crystal & symmetry & case & functional & remark & result & experimental value \\
\hline
V$_{2}$Mn & I4/mmm & - & HSE06 & - & elastic constant C13 141.1 GPa; elastic constant C33 452.9 GPa; elastic constant C44 115.5 GPa; Poisson's ratio (Hill average) 0.281; longitudinal speed of sound in a polycrystal 7.621 km/s; transverse speed of sound in a polycrystal 4.209 km/s & - \\
Au$_{2}$Ga$_{2}$GeO$_{6}$ & C2/m & at 9 GPa & r2SCAN & - & lowest optical phonon at the zone centre (negative if imaginary) 90.21 cm⁻¹ & - \\
Er$_{2}$SbO$_{2}$ & I4/mmm & at the lattice parameters of La$_{2}$SbO$_{2}$ & MS1 & - & density of states within about 0.2 eV of the Fermi level 2.182 states/eV per atom; spin polarisation near the Fermi level -92.69 %; largest spin moment on one atom 2.699 μB & - \\
Hg$_{3}$Zn$_{3}$S$_{5}$Se & P3m1 & - & r2SCAN & doubtful: two programs disagree under PBEsol & volume 23 Å³ per atom & - \\
M'-lutetium tantalate & - & (100) biaxial strain, ε = -1.2% & r2SCAN & - & static dielectric constant 17 & unstrained LuTaO4 (M'-type fergusonite, P2/a, P2/c): static permittivity = 16.2 (ceramic, 300 K, infrared reflectivity fit) \\
TlGa$_{4}$AlSb$_{6}$ & P3m1 & - & PET-OMAD-S (machine-learned potential) & - & elastic constant C44 20.53 GPa; Poisson's ratio (Hill average) 0.285; longitudinal speed of sound in a polycrystal 3.648 km/s; transverse speed of sound in a polycrystal 1.999 km/s; elastic Debye temperature 213.8 K & - \\
PbSnS2 & P63mc & on the lattice of CdSnS2 & rVV10 & - & lowest optical phonon at the zone centre (negative if imaginary) -46.27 cm⁻¹ & - \\
GaAl$_{3}$BP$_{5}$ & R3m & - & HSE06 & - & formation energy -0.5 eV per atom & - \\
HgZnTe$_{2}$ & R3m & - & PET-OMAD-S (machine-learned potential) & - & mean lattice thermal conductivity at 300 K 1.200 W/(m K); lattice thermal conductivity across the c axis at 300 K 1.331 W/(m K); lattice thermal conductivity along the c axis at 300 K 0.937 W/(m K); mean lattice thermal conductivity at 300 K with a single isotope of each element 1.207 W/(m K) & - \\
Pb$_{4}$SeS$_{2}$Te & Cmmm & - & revM06 & doubtful: the cell and its end members may not have kept one structure & energy of mixing from Pb4Se3Te and Pb4S3Te in the Cmmm structure 18.24 meV/atom & - \\
CrCu$_{5}$ & Cmmm & - & HSEsol & not the ground state & calculated band gap 0.0 eV & - \\
CsKBr$_{2}$ & R-3m & - & PBEsol & - & elastic Debye temperature 135.1 K & - \\
TiNb$_{2}$C$_{2}$ & Immm & - & r2SCAN & without LO-TO splitting & highest zone-center phonon 641 cm⁻¹ & - \\
Hg4SiGe3 & R3m & - & PBEsol & - & density of states within about 0.2 eV of the Fermi level 0.428 states/eV per atom & - \\
La$_{4}$S$_{4}$TeSe & C2/m & - & LDA & - & volume 33 Å³ per atom & - \\
Sn$_{2}$GeSi & Pmm2 & under uniaxial strain of -2.25% in the [010] direction & r2SCAN & - & lattice constant a 4.248 Å; lattice constant b 4.201 Å; lattice constant c 6.166 Å; density 5.104 g/cm³; mean distance to the nearest neighbour 2.548 Å; shortest distance from Sn to its first shell of neighbours 2.588 Å & - \\
cubic magnesium peroxide & - & under uniaxial strain of -3% in the [001] direction & WC & - & energy relative to the unstrained cell 5.922 meV/atom; uniaxial stress, positive in tension -6.658 GPa & - \\
InAl$_{3}$N$_{2}$P$_{2}$ & P3m1 & - & LDA & - & density of states within about 0.2 eV of the Fermi level 0.097 states/eV per atom & - \\
YLuO$_{3}$ & R32 & - & PBEsol & - & lowest optical phonon at the zone centre (negative if imaginary) 131.4 cm⁻¹; mean electronic relative permittivity 4.285; mean lattice thermal conductivity at 300 K 9.829 W/(m K); lattice thermal conductivity across the c axis at 300 K 10.08 W/(m K); lattice thermal conductivity along the c axis at 300 K 9.331 W/(m K); mean lattice thermal conductivity at 300 K with a single isotope of each element 9.831 W/(m K) & - \\
HRhO2 & Pmn21 & - & rVV10 & without LO-TO splitting & highest zone-center phonon 3500 cm⁻¹ & - \\
Hf3NbC2Si2 & P3m1 & - & PBEsol+SOC & - & density of states within about 0.2 eV of the Fermi level 0.459 states/eV per atom & - \\
CuSi2P3 & Imm2 & - & PBEsol & without LO-TO splitting & highest zone-center phonon 516 cm⁻¹ & - \\
MgCdZn$_{2}$O$_{4}$ & Cmmm & +2.25% shear deformation between [010] and [001] & vdW-DF2 & - & energy relative to the unstrained cell -0.133 meV/atom; shear stress 0.349 GPa & - \\
CoPS (cobalt phosphosulfide) & Pmn2$_{1}$ & under uniaxial strain of +2% in the [100] direction & PET-OMat-S (machine-learned potential) & - & volume 14 Å³ per atom & - \\
MgSnS$_{2}$ & P3m1 & - & SevenNet-l3i5 (machine-learned potential) & without LO-TO splitting & highest zone-center phonon 306 cm⁻¹ & - \\
Ti$_{2}$InGa & P4/mmm & - & r2SCAN & - & lowest optical phonon at the zone centre (negative if imaginary) 103.9 cm⁻¹ & - \\
Zr4WCr & P4/mmm & - & HSE06 & - & density of states within about 0.2 eV of the Fermi level 0.875 states/eV per atom; spin polarisation near the Fermi level 10.51 %; largest spin moment on one atom 3.781 μB & - \\
SrTa$_{2}$O$_{6}$ (strontium metatantalate) & C2/m & - & PET-OMAD-S+D3(BJ) (machine-learned potential) & - & volume 14 Å³ per atom & SrTa2O6 (Pnma): volume = 13.12 Å³/atom (diffraction) \\
MgCu2SnSe4 & I-4 & +3% shear strain between [110] and [001] & PBEsol & - & lowest optical phonon at the zone centre (negative if imaginary) 55.93 cm⁻¹ & - \\
B2 cadmium oxide & - & - & HSE12s & - & density of states within about 0.2 eV of the Fermi level 0.048 states/eV per atom & - \\
Y$_{2}$SnGe & Pm & - & PBEsol & - & volume 24 Å³ per atom & - \\
Be$_{4}$SO$_{3}$ & Cm & - & r2SCAN & doubtful: it includes the strain energy of another functional's geometry & energy of mixing from BeO and BeS in the P63mc structure 298.8 meV/atom & - \\